Simulation summary

According to r2SCAN, substitutional W on the Zr site (W_Zr) in tetragonal ZrNbSi2As2 in P4mm (1 in 4) has a density of states within about 0.4 eV of the Fermi energy of 0.255 states/eV per atom.
According to PBEsol, substitutional W on the Al site (W_Al) (6-fold site) in delta-Pd2Al3 in P-3m1 (2.38% W) has a density of states within about 0.4 eV of the Fermi energy of 0.285 states/eV per atom.
According to optPBE-vdW, substitutional Si on the Bi site (Si_Bi) in tetragonal LaPd6Bi in P4/mmm (1 in 4) has a density of states within about 0.4 eV of the Fermi energy of 0.380 states/eV per atom.
According to BEEF-vdW, substitutional Ta on the Zr site (Ta_Zr) (site 2 of 5) in trigonal Hf3Zr5N8 in P3m1 (6.67% Ta) has a density of states within about 0.4 eV of the Fermi energy of 0.275 states/eV per atom.
At the PBEsol level, Pb substituting for Sb in La3CSb in P63/mmc (1 in 6) shows a density of states within about 0.4 eV of the Fermi energy of 0.794 states/eV per atom.
According to HSE06, substitutional Sn on the Ge site (Sn_Ge) in tetragonal BaInAuGe2 in I4mm (1 in 10) has a density of states within about 0.4 eV of the Fermi energy of 0.314 states/eV per atom.
At the WC level, Sr2RuCuO6 in R3 shows a density of states within about 0.4 eV of the Fermi energy of 0.519 states/eV per atom, a spin polarisation near the Fermi level of 47.93 % and a largest on-site spin moment of 0.818 μ_B.
At the r2SCAN+D3(BJ)-ATM level, a neutral Ti-on-Si antisite defect (Ti_Si) (site 3 of 3) in monoclinic Ti4Si3Ge in P2/m (32-atom cell) shows a density of states within about 0.4 eV of the Fermi energy of 0.593 states/eV per atom.
According to r2SCAN, substitutional Al on the Ga site (Al_Ga) in rock-salt GaTe in Fm-3m (1 in 27) (remark: doubtful) has a density of states within about 0.4 eV of the Fermi energy of 0.445 states/eV per atom.
At the GFN1-xTB (tight binding) level, trigonal SnSi15 in P3m1 shows a density of states within about 0.4 eV of the Fermi energy of 0.130 states/eV per atom.
At the MS-B86bl level, substitutional Ag on the Pd site (Ag_Pd) (12-fold site) in monoclinic La3Pd5Si in C2/m (1 in 20) shows a density of states within about 0.4 eV of the Fermi energy of 0.510 states/eV per atom.
At the LDA level, Ca2MgTl4Al2 in C2/m shows a density of states within about 0.4 eV of the Fermi energy of 0.414 states/eV per atom.
At the PBEsol level, tetragonal V3Mo5 in P4/mmm shows a density of states within about 0.4 eV of the Fermi energy of 0.622 states/eV per atom, a G_VRH of 103.9 GPa, a polycrystalline Young's modulus (Hill) of 274.3 GPa, a c11 of 457.5 GPa, a c12 of 147.3 GPa and a c13 of 154.5 GPa.
At the LDA level, tetragonal Hf4CN in I41md shows a density of states within about 0.4 eV of the Fermi energy of 0.506 states/eV per atom.
At the TM level, a neutral In vacancy (V_In) (site 2 of 2) in tetragonal CaIn6Sn in P4/mmm (32-atom cell) shows a density of states within about 0.4 eV of the Fermi energy of 0.467 states/eV per atom.
When Fe3Ge (Pm-3m) is measured, the ordered moment is 2.2 μB (for Fe, magnetization and Mossbauer spectroscopy). According to HSEsol, L12 Fe3Ge has a density of states within about 0.4 eV of the Fermi energy of 0.318 states/eV per atom, a spin polarisation near the Fermi level of -18.18 % and a largest on-site spin moment of 2.938 μ_B.
At the HSE06 level, substitutional Ir on the Pt site (Ir_Pt) in MoPt2-type WPt2 (1 in 18) shows a density of states within about 0.4 eV of the Fermi energy of 0.399 states/eV per atom.
According to r2SCAN, Mn substituting for Ti in TiZn in P4/mmm (1 in 16) has a density of states within about 0.4 eV of the Fermi energy of 0.559 states/eV per atom, a spin polarisation near the Fermi level of 1.23 %, a total spin magnetic moment of the cell of 4.238 μ_B and a largest on-site spin moment of 3.814 μ_B.
According to r2SCAN, substitutional Au on the Ag site (Au_Ag) in hexagonal LaAg3Al2 in P6/mmm (16.7% Au) has a density of states within about 0.4 eV of the Fermi energy of 0.500 states/eV per atom.
According to r2SCAN, Mn substituting for Sn (next to 3 Ge and 1 Sn) in Sn2Ge3 in Cm (1 in 12) has a density of states within about 0.4 eV of the Fermi energy of 0.176 states/eV per atom, a spin polarisation near the Fermi level of 29.19 %, a total spin magnetic moment of the cell of 3.813 μ_B and a largest on-site spin moment of 3.984 μ_B.
At the r2SCAN+D3(BJ) level, orthorhombic Pt3Pd13 in Amm2 shows a density of states within about 0.4 eV of the Fermi energy of 1.611 states/eV per atom.
At the rVV10 level, a neutral W vacancy (V_W) (site 3 of 3) in rhombohedral Ta2W3S9Se in R3m (45-atom cell) shows a density of states within about 0.4 eV of the Fermi energy of 0.357 states/eV per atom.
At the HSE12s level, Sc3SiTe2 in C2/m shows a density of states within about 0.4 eV of the Fermi energy of 0.329 states/eV per atom.
According to PBEsol, substitutional Ca on the Ba site (Ca_Ba) (site 2 of 2) in 9R-BaRuO3 (1 in 6) has a density of states within about 0.4 eV of the Fermi energy of 0.584 states/eV per atom.